Computed values

Crystal; Symmetry; Method; Mean atomic volume [Å³ per atom]; measured
tetragonal SrBeI4; I4_1/a; r²SCAN+rVV10; 35; -
tetragonal TlHCl2; I4/mcm; r²SCAN; 25; -
orthorhombic RbAc2CuTeSe3; Cmcm; r²SCAN; 33; -
monoclinic Cs3AgAuI5; Cc; r²SCAN; 45; -
cubic perovskite BaNbO3; Pm-3m; HSE; 14; volume = 13.18 Å³/atom (diffraction)
hexagonal ordered Ba0.5Sr0.5Mg2; P6_3mc; GGA-PBE; 33; -
Cr2TiSe4; C2/m; r²SCAN; 20; -
trigonal KB4N4Cl; P3m1; r²SCAN; 16; -
hexagonal Rh6PbAs4; P-6m2; r²SCAN; 16; -
rhombohedral Mg3TeO6; R-3; r²SCAN; 11; -
cubic Li2LaSn; Fm-3m; GGA-PBE; 22; -
tetragonal Ir3Si; I4/mcm; r²SCAN; 14; -